{"compound": "Os4Ta3Li", "space_group": "#166", "method": "DFT (r2SCAN)", "mean atomic volume [Å³/atom]": 15}
{"compound": "TiGa4InSc3ZnO15", "space_group": "#5", "method": "DFT (r2SCAN)", "mean atomic volume [Å³/atom]": 12}
{"compound": "Ti6Sc6Zn8N9", "space_group": "#147", "method": "DFT (r2SCAN)", "mean atomic volume [Å³/atom]": 13}
{"compound": "AgMo4B4Sb", "space_group": "#121", "method": "DFT (PBEsol)", "mean atomic volume [Å³/atom]": 13}
{"compound": "Li2Ru4Ga3", "space_group": "I4/mmm", "method": "r2SCAN+rVV10", "mean atomic volume [Å³/atom]": 14}
{"compound": "Al2TaSc", "space_group": "#139", "method": "DFT (r2SCAN)", "mean atomic volume [Å³/atom]": 18}
{"compound": "IrTbSe3", "space_group": "#62", "method": "r2SCAN+rVV10", "mean atomic volume [Å³/atom]": 21}
{"compound": "La3ThW6O24", "space_group": "P1", "system": "no spin", "method": "hybrid DFT (HSE06)", "mean atomic volume [Å³/atom]": 15}
{"compound": "orthorhombic antiperovskite Ba3SiO", "method": "hybrid DFT (HSE06)", "mean atomic volume [Å³/atom]": 31}
{"compound": "CoHPO3·H2O", "space_group": "#62", "method": "r2SCAN+U+rVV10", "mean atomic volume [Å³/atom]": 9, "experimental value": "CoPH3O4 (Pca21): volume 10.02 Å³/atom (diffraction)"}
{"compound": "TiInTl3GeO10", "space_group": "#11", "method": "HSEsol", "mean atomic volume [Å³/atom]": 12}
{"compound": "Cs2InGaF6", "space_group": "Fm-3m", "method": "r2SCAN+rVV10", "mean atomic volume [Å³/atom]": 18}
{"compound": "Au6Tl4Se5", "space_group": "#157", "method": "r2SCAN+rVV10", "mean atomic volume [Å³/atom]": 27}
{"compound": "NiCoMnTiSb2", "space_group": "#160", "method": "DFT (r2SCAN)", "mean atomic volume [Å³/atom]": 17}
{"compound": "Cs2S2 (dicesium disulfide)", "space_group": "#71", "method": "r2SCAN+rVV10", "mean atomic volume [Å³/atom]": 41, "experimental value": "volume 43.97 Å³/atom (diffraction)"}
{"compound": "La6WO12", "space_group": "R-3", "method": "r2SCAN+rVV10", "mean atomic volume [Å³/atom]": 16}
{"compound": "OsNbSb", "space_group": "#62", "method": "DFT (r2SCAN)", "mean atomic volume [Å³/atom]": 18}
{"compound": "CuSrLiGeSe4", "space_group": "#82", "method": "HSEsol", "mean atomic volume [Å³/atom]": 23}
{"compound": "Ir2Ta", "space_group": "#65", "method": "DFT (r2SCAN)", "mean atomic volume [Å³/atom]": 15}
{"compound": "SrAu2", "space_group": "P6/mmm", "method": "r2SCAN+rVV10", "mean atomic volume [Å³/atom]": 25, "experimental value": "SrAu2 (Imma): volume 24.15 Å³/atom (diffraction)"}
{"compound": "GeSiS3", "space_group": "#14", "method": "r2SCAN+rVV10", "mean atomic volume [Å³/atom]": 23}
{"compound": "Fe31O48", "space_group": "#146", "method": "r2SCAN+U", "mean atomic volume [Å³/atom]": 10}
{"compound": "GaBeAsTe", "space_group": "#24", "method": "DFT (r2SCAN)", "mean atomic volume [Å³/atom]": 23}
{"compound": "FeRe2", "space_group": "#139", "system": "without spin polarization", "method": "DFT (r2SCAN)", "mean atomic volume [Å³/atom]": 13}
{"compound": "MgNa2SiTe4", "space_group": "#82", "method": "r2SCAN+rVV10", "mean atomic volume [Å³/atom]": 33}
{"compound": "Cu14Ni15TiH16", "space_group": "#75", "method": "DFT (r2SCAN)", "mean atomic volume [Å³/atom]": 8}
{"compound": "La2AsP", "space_group": "#166", "method": "r2SCAN+rVV10", "mean atomic volume [Å³/atom]": 29}
{"compound": "CuNd3SiS7", "space_group": "#173", "method": "DFT (r2SCAN)", "mean atomic volume [Å³/atom]": 22}
{"compound": "RaAl4", "space_group": "I4/mmm", "method": "DFT (r2SCAN)", "mean atomic volume [Å³/atom]": 25}
{"compound": "V3ON3", "space_group": "#82", "system": "without spin polarization", "method": "DFT (r2SCAN)", "mean atomic volume [Å³/atom]": 9}
{"compound": "Cs3VMo2S6O24", "space_group": "#147", "method": "PBE0", "mean atomic volume [Å³/atom]": 16}
{"compound": "Hf5RbN6", "space_group": "#164", "method": "DFT (r2SCAN)", "mean atomic volume [Å³/atom]": 13}